First-principles data

Task: estimate the rev-vdW-DF2 result for TiTaSe₄ in P-1, No. 2.
Answer: volume 21.7 Å³/atom

Task: estimate the r2SCAN result for the (100) Cu₃InSe₄ surface in I-42m, No. 121 (8.4 Å film).
Answer: mean distance to the nearest neighbour 2.378 Å, distance between the film's outermost nuclei 8.332 Å and shortest distance between two atoms 2.288 Å

Q: What does PBEsol give for Sb_{S} (site 3 of 5) in Sn₄PtS₁₀ in P-3m1, No. 164 (1 in 30) (remark: doubtful: it includes the strain energy of another functional's geometry)?
A: The substitution energy is 1.85 eV.

Q: What does r2SCAN give for a neutral Y vacancy in Y2SiS in I41/amd (32-atom cell, from the pure elements)?
A: The formation energy is 5.37 eV.

Task: estimate the r2SCAN result for the (100) Nb₂Au surface in P4/nmm, No. 129 (10.1 Å film).
Answer: mean distance to the nearest neighbour 2.747 Å, distance between the film's outermost nuclei 8.611 Å and shortest distance between two atoms 2.650 Å

Q: What does r2SCAN give for Ba₂ZnO₃ in C2/c, No. 15?
A: The lattice constant a is 5.850 Å, the lattice constant b is 11.37 Å, the lattice constant c is 12.58 Å and the β of the conventional cell is 93.30 °.
Experiment gives Ba2ZnO3 (C2/c) a = 5.833, b = 11.376, c = 12.585 Å (cell quoted from Z. Anorg. Allg. Chem. 612, on the paper's own axes).

Q: What does r2SCAN give for Ce_{Ti} in C54 TiSi₂ in Fddd, No. 70 (1 in 12)?
A: The density of states within about 0.4 eV of the Fermi level is 0.447 states/eV per atom.

Task: estimate the HSEsol result for BaSrAgBi in F-43m (remark: doubtful).
Answer: calculated smallest direct gap 0.627 eV

Task: estimate the SG4 result for Y₄ZnAl₃ in P4/mmm, No. 123.
Answer: elastic constant C33 79.28 GPa, elastic constant C44 68.29 GPa and Poisson's ratio (Hill average) 0.277

Task: estimate the HSE06 result for Sn_{Sb} in half-Heusler TiNiSb (1 in 8).
Answer: density of states within about 0.4 eV of the Fermi level 0.621 states/eV per atom

Q: What does LAK give for the (010) ZrTiO₄ surface in P2/c, No. 13 (15.4 Å film)?
A: The ionization energy is 8.41 eV.

Q: What does PBEsol+D3(BJ) give for Lu_{La} in LiLaSn₂ in Cmcm, No. 63 (25% Lu) (remark: doubtful: the cells may differ in a second way, such as a distortion that only some of them made, so their differences needn't come from the stated change)?
A: The density of states within about 0.4 eV of the Fermi level is 0.299 states/eV per atom.

Task: estimate the SevenNet-l3i5 (machine-learned potential) result for a neutral Al-on-Rh antisite in Hf2TiRh2NiAl3 in Amm2 (27-atom cell, from the pure elements).
Answer: formation energy 1.17 eV

Q: What does PET-OMAD-S (machine-learned potential) give for In₅CP₄ in I4/m, No. 87?
A: The shear modulus (Hill average) is 36.66 GPa, the Young's modulus (Hill average) is 95.76 GPa, the elastic constant C11 is 145.3 GPa, the elastic constant C12 is 57.16 GPa, the elastic constant C13 is 41.55 GPa and the elastic constant C33 is 169.9 GPa.

Task: estimate the r²SCAN+D3(BJ) result for Bi_{Mg} in cubic Mg₂Ge (1 in 32) (remark: doubtful: it includes the strain energy of another functional's geometry).
Answer: substitution energy 2.27 eV

Q: What does r²SCAN+rVV10 give for neutral V_{Zn} (site 2 of 2) in CdZnO₂ in R3m, No. 160 (32-atom cell, from the pure elements)?
A: The formation energy is 5.93 eV.

Task: estimate the r2SCAN result for neutral In_{Y} in Y₃PtAuAgIn₃ in P3, No. 143 (27-atom cell).
Answer: density of states within about 0.4 eV of the Fermi level 0.392 states/eV per atom

Task: estimate the LDA result for a neutral In vacancy (site 2 of 2) in Li2In2SiS6 in Cc (44-atom cell).
Answer: net spin moment of the cell 1 μB and largest spin moment on one atom 0.471 μB

Q: What does BEEF-vdW give for the (110) Co₃CuAl₄ surface in P4/mmm, No. 123 (6.0 Å film)?
A: The calculated band gap is 0.00 eV.

Task: estimate the r²SCAN+rVV10 result for CoZnSn in Ama2, No. 40.
Answer: volume 16.5 Å³/atom

Q: What does LDA give for Pb4SnS5 in C2/m (remark: doubtful: the gap is so narrow that the bands may be crossed or inverted)?
A: The calculated band gap is 0.05 eV.
Experiment gives Pb0.8Sn0.2S (alloy, Pnma) a band gap of 1.22 eV (295 K, diffuse reflectance).

Task: estimate the PBEsol result for the (100) Mn₂Pt₅Zn surface in Pbam, No. 55 (13.6 Å film).
Answer: work function 4.66 eV

Task: estimate the HSE06 result for the (11-20) AuGa surface in P6₃/mmc, No. 194 (7.7 Å film).
Answer: density of states within about 0.2 eV of the Fermi level 0.295 states/eV per atom

Task: estimate the r2SCAN result for MgCdZn3Te5 in R3m.
Answer: volume 30.9 Å³/atom

Task: estimate the r2SCAN result for the (010) surface of IrIn in C2/m (6.7 Å film).
Answer: work function 4.69 eV

Q: What does N12 give for the (11-20) SrMgPd₂ surface in R-3m, No. 166 (4.5 Å film)?
A: The work function is 3.42 eV.

Task: estimate the PBEsol result for As substituting for Sn (12-fold site) in Mn3Sn2Se2 in R-3m (1 in 8).
Answer: density of states within about 0.4 eV of the Fermi level 0.588 states/eV per atom, spin polarisation near the Fermi level -15.47 %, net spin moment of the cell 21.83 μB and largest spin moment on one atom 1.945 μB

Q: What does MS0 give for the (100) surface of YInO3 in Pnma (11.6 Å film)?
A: The ionization energy is 5.99 eV.

Task: estimate the PET-MAD-S 1.6 (machine-learned potential) result for Si_{Ga} in Ba₂Au₆ZnGa in R-3m, No. 166 (1 in 4).
Answer: substitution energy 0.13 eV

Task: estimate the r2SCAN result for a sheet of Mo₂S₂SeTe (remark: doubtful).
Answer: ionization energy 5.28 eV

Q: What does r²SCAN+rVV10 give for Rh_{Si} in In₂Si₂O₇ in C2/m, No. 12 (1 in 6)?
A: The substitution energy is 8.77 eV.

Task: estimate the HSE06 result for Ti₆VRh₅ in Cmmm, No. 65.
Answer: calculated band gap 0.00 eV